Crystal & Space group & Case & Method & Result & experimental value \\
\hline
RbIBr2 & P21/m & - & r2SCAN, of the electrons alone, at long wavelengths & refractive index n 1.981; birefringence 0.821 & - \\
CaAl2O4 & P21, no. 4 & - & r²SCAN & atomic volume 12.8 A^3/atom & CaAl2O4 (P21/c): volume = 12.73 Å³/atom (diffraction) \\
TbZnAsO & P4/nmm, no. 129 & - & r²SCAN & atomic volume 17.3 A^3/atom & - \\
VReO6 & P4mm, no. 99 & - & HSE06 & calculated bandgap 0.74 eV & - \\
AuCd3 & Pm-3m, no. 221 & - & phonons alone in r2SCAN, at 300 K & electron MFP at 300 K from r²SCAN 13.5 nm & - \\
Zn2Ge2SbP3 & C2, no. 5 & - & HSE06 & atomic volume 22.0 A^3/atom & - \\
KCuS & Pnma, no. 62 & - & PBEsol, harmonic & softest optical mode frequency at q = 0 in GGA-PBEsol (negative if unstable) 28 cm⁻¹; highest zone-centre vibrational frequency in PBEsol neglecting LO–TO splitting 438 cm⁻¹; PBEsol-calculated frequency of the lowest-lying cell-doubling phonon (negative for an unstable mode) 15 cm⁻¹; GGA-PBEsol frequency of the leading phonon instability (negative, 0 if absent) 0 cm⁻¹; upper edge of the PBEsol phonon spectrum 440 cm⁻¹; average phonon frequency (PBEsol) 159 cm⁻¹ & - \\
TlInPb2 & P4/mmm, no. 123 & - & linear response in PBEsol & total EPC strength 1.06 & - \\
Li2RuSi & F-43m, no. 216 & - & r²SCAN & formation energy from the elements -0.33 eV per atom & - \\
BiTaO4 & C2221, no. 20 & - & HSE06 & calculated direct band gap 4.87 eV & BiTaO4 (P-1): band gap = 3.06 eV (powder, UV-vis diffuse reflectance) \\
ScPtZn & Pnma, no. 62 & - & r2SCAN+rVV10 & formation energy from the elements -0.97 eV per atom & - \\
RhPS & Pca21, no. 29 & - & r²SCAN & electronic dielectric constant 15.21; minimum optical phonon frequency at q = 0 168 cm⁻¹; highest Γ-point phonon frequency including LO–TO splitting 483 cm⁻¹; Pekar factor 1/ε∞ − 1/ε_0 0.0102 & - \\
Hg2(BF4)F & Imm2 & - & rev-vdW-DF2 & magnetic moment 0.00 μB/atom & - \\
RbMg2As2H & I4mm, no. 107 & - & r2SCAN with independent particles and r2SCAN's gap, where absorption reaches 1 per μm & photon energy at which the absorption coefficient reaches 1 μm⁻¹ 2.10 eV & - \\
ZnSc2O4 & R3m, no. 160 & temperature: 300 & Boltzmann equation in PET-MAD, on a structure that the potential relaxed and DFT didn't & proportion of lattice thermal conductivity due to interband phonon tunnelling at 300 K (Boltzmann transport, machine-learned interatomic potential) 6 %; relative weight of the four-phonon channel in the scattering of phonons that carry heat, from MLIP-based Boltzmann transport at 300 K 7 %; MFP below which phonons contribute 50% of κ_lat at 300 K (ML potential, BTE) 17.5 nm & - \\
BeThN2 & Cmc21, no. 36 & - & r2SCAN+rVV10 & static dielectric constant 21.4 & - \\